First-principles data

KLiTa2O6 [R32] by HSE06@PBE → computed direct band gap 4.382 eV
Li₂MgO₈P₂Pb [P3̄], under uniaxial strain of +1.6% in the [112̄0] direction by HSE06@PBE → computed direct band gap 6.385 eV
2H-SnS2 [P-3m1] by HSE06@PBE → computed direct band gap 2.593 eV [experiment: smallest direct gap 2.88 eV (CdI2 type (C6), direct transition, optical absorption)]
Bi₃SbTe₆ [R3m], +1% (001) biaxial strain by PBE+D3(BJ) (remark: doubtful: the gap is so narrow that the bands may be crossed or inverted) → computed direct band gap 0.122 eV
ordered CsCl₀.₆Br₀.₄ [Cmmm], uniaxially strained by +2% along [010], zero transverse strain by PBE0@PBE → computed direct band gap 6.723 eV
BrClLiNa [R3m], biaxially strained by +3% in the (0001) plane, cell otherwise fixed by PBE0@PBE → computed direct band gap 6.282 eV
α-GaPO4 [P3121] by DFT (PBEsol) → computed direct band gap 4.377 eV [experiment: band gap 7.1 eV]
HfSiC2 [R3m] by HSE06+D3(BJ)-ATM → computed direct band gap 2.058 eV